DFT results

Calculations on cubic In27 N1 P26 (#216) with DD-r2SCANH with spin-orbit coupling yield a theoretical band gap of 0.96 eV.
Calculations on AlSiP3 (Pnma) with DD-r2SCANH yield a theoretical band gap of 0.88 eV.
With DFT-HSE06, we obtain for monoclinic Bi1 Ca1 O5 Ta1 (#14) a theoretical band gap of 3.78 eV.
With r2SCAN+rVV10, we obtain for monoclinic In1 S1 Sb1 (#12) a theoretical band gap of 1.13 eV.
With DFT-HSE06, we obtain for Cu2Al2Te3Se (C2) a theoretical band gap of 2.05 eV.
Measurements on La4 O4 Se3 (Amm2) find an optical gap of 1.9 eV (roughly, at an unstated temperature, by diffuse reflectance). Calculations on orthorhombic La4 O4 Se3 (#38) with DFT-HSE06 yield a theoretical band gap of 1.98 eV.
With DFT-HSE06, we obtain for tetragonal B1 Cu1 Mg2 S4 (#82) a theoretical band gap of 3.26 eV.
Calculations on tetragonal Ca8 Cr1 O32 Sr23 (#123) with r2SCAN0 yield a theoretical band gap of 3.84 eV.
Calculations on tetragonal La2 O1 Sc2 Si2 (#139) with DFT-r2SCAN yield a theoretical band gap of 0.00 eV.
With G0W0 with spin-orbit coupling, we obtain for monoclinic In1 Mg2 N4 Sb1 (#7) a theoretical band gap of 2.62 eV.
With r2SCAN+U, we obtain for triclinic Cu16 Nb1 O24 Sr7 (#1) a theoretical band gap of 0.44 eV.
In the lab, AgInGeSe4 (tetragonal) shows a band gap of 1.58 eV. Calculations on AgInGeSe4 (I-4) with r2SCAN+rVV10 yield a theoretical band gap of 1.36 eV.
With DFT-r2SCAN, we obtain for orthorhombic Al1 Ge1 Y1 (#63) a theoretical band gap of 0.00 eV.
Calculations on triclinic ordered Sb$_2$Se$_{0.75}$S$_{2.25}$ (#2) with DD-RSH-CAM with spin-orbit coupling yield a theoretical band gap of 1.61 eV.
As measured, GeP (C2/m) has a band gap of 0.9 eV. With DFT-r2SCAN, we obtain for GeP (P63/mmc) a theoretical band gap of 0.46 eV.
Calculations on trigonal As2 Bi4 S3 (#164) with HSE06 with spin-orbit coupling yield a theoretical band gap of 0.09 eV.